{"formula": "Ta₂Fe₃Ni", "sg": "R3̄m, rhombohedral", "xc": "DFT (LDA)", "DOS near EF (about ±0.4 eV) [states/eV per atom]": 1.176, "spin polarisation in the vicinity of the Fermi level [%]": 9.19, "maximum site-projected spin moment [μB]": 1.134}
{"formula": "Ba₄Mg₂BiAsSb₂", "sg": "Pm, monoclinic", "xc": "hybrid DFT (HSE06)", "CBM effective mass [m_e]": 0.41}
{"formula": "yttrium(III) selenide (Y₂Se₃)", "sg": "P3̄m1, trigonal", "xc": "DFT-PBEsol", "remark": "without LO-TO splitting", "ω_max(Γ) [cm^-1]": 206}
{"formula": "RhCu₇", "sg": "Fm3̄m, cubic", "xc": "PET-OMat-S (machine-learned potential)", "V/N [A^3/atom]": 12.2}
{"formula": "BaAuIn₃", "sg": "I4mm, tetragonal", "xc": "LDA (VWN)", "DOS near EF (about ±0.2 eV) [states/eV per atom]": 0.412}
{"formula": "titanium dioxide (TiO₂)", "sg": "Pna2₁, orthorhombic", "case": "uniaxial [010] strain of +1%", "expt.": "unstrained TiO2 (P42/mnm): volume = 10.39 Å³/atom (diffraction)", "xc": "GFN1-xTB (tight binding)", "V/N [A^3/atom]": 21.2}
{"formula": "1T-hafnium diselenide", "sg": "P3̄m1, trigonal", "expt.": "smallest direct gap = 2.02 eV (1T, reflectivity)", "xc": "HSE06+D3", "calculated smallest valence-to-conduction band gap at the same k-point [eV]": 2.236}
{"formula": "TlPbTeBr", "sg": "R3m", "xc": "DFT-PBEsol", "remark": "without LO-TO splitting", "ω_max(Γ) [cm^-1]": 115}
{"formula": "scandium niobate (ScNbO₄)", "sg": "Cmc2₁, orthorhombic", "xc": "hybrid DFT (HSE06)", "lowest optical phonon frequency at Γ (imaginary shown as negative) [cm^-1]": 56.73}
{"formula": "BaPbSe₂", "sg": "R3̄m, rhombohedral", "xc": "PET-OMat-S (machine-learned potential)", "lowest optical phonon frequency at Γ (imaginary shown as negative) [cm^-1]": 39.92}
{"formula": "HfV₃S₃Se₅", "sg": "P3m1, trigonal", "xc": "r2SCAN+SOC", "DOS near EF (about ±0.4 eV) [states/eV per atom]": 0.504, "maximum site-projected spin moment [μB]": 1.408, "maximum absolute site-resolved orbital moment m_orb [μB]": 0.030}
{"formula": "fluorine (F)", "sg": "I4/m, tetragonal", "case": "at a pressure of 2 GPa", "xc": "DD-PBE0", "calculated smallest valence-to-conduction band gap at the same k-point [eV]": 12.03}